Calculated properties

Task: estimate the GGA-PBEsol result for the (010) surface of HfMoSi [Pnma] (3.5 Å film).
Answer: work function 4.0 eV

Q: What does LDA give for bismuth on the tellurium site (Bi_Te) (site 4 of 4) in a sheet of Ga3SeTe2 (1 in 12) (remark: doubtful: the k-mesh, or the interpolation on it, may be too coarse)?
A: The work function is 5.0 eV.

Task: estimate the r²SCAN result for the (0001) surface of C40 NbSi2 [P6222] (6.6 Å film).
Answer: work function 4.1 eV
Experimentally, NbSi2 (P6222) has a work function of 4.18 eV (298 K).

Q: What does vdW-DF-cx give for the (110) surface of NiPtZn2 [Pmmm] (4.3 Å film)?
A: The work function is 4.4 eV.

Task: estimate the r²SCAN result for the (010) surface of Mo2GeSi3 [Amm2] (4.6 Å film).
Answer: work function 4.2 eV

Q: What does LDA give for a nanosheet of CdI2-type FeI2 (3 layers)?
A: The work function is 5.2 eV.

Task: estimate the PBE+D3(BJ) result for a nanosheet of GaSeTeTl [R3m] (4 layers) (remark: doubtful).
Answer: work function 4.8 eV

Q: What does GGA-PBE give for the (10-10) surface of omega-phase Ti (14.5 Å film)?
A: The work function is 3.5 eV.
In experiments on Ti (P63/mmc), the work function is 4.3 eV.

Task: estimate the GGA-PBE result for the (10-10) surface of hcp Pd [P63/mmc] (9.6 Å film).
Answer: work function 5.2 eV
In experiments on Pd (Fm-3m), the work function is 5.12 eV (given as minus the chemical potential of the bulk metal).

Task: estimate the GGA-PBEsol result for the (110) surface of B2 WMo [Pm-3m] (8.9 Å film).
Answer: work function 4.8 eV

Q: What does GGA-PBEsol give for the (110) surface of AsTa [I41md] (6.1 Å film)?
A: The work function is 4.2 eV.

Task: estimate the PW91 result for the (101) surface of As2CsFe2 [I4/mmm] (3.6 Å film).
Answer: work function 3.8 eV
Experimentally, As2CsFe2 (122-type iron arsenide, I4/mmm) has a work function of 1.3 eV ((001) face, photoemission spectroscopy).

Task: estimate the revPBE result for the (100) surface of HfNTi [Cmmm] (7.0 Å film).
Answer: work function 2.9 eV

Q: What does WC give for the (110) surface of Hf2RuNi [P4/mmm] (4.5 Å film)?
A: The work function is 3.6 eV.

Task: estimate the GGA-PBEsol result for the (101) surface of SiTa2 [I4/mcm] (5.8 Å film).
Answer: work function 4.0 eV

Q: What does GGA-PBEsol give for the (11-20) surface of AlB2 [P6/mmm] (7.5 Å film)?
A: The work function is 4.9 eV.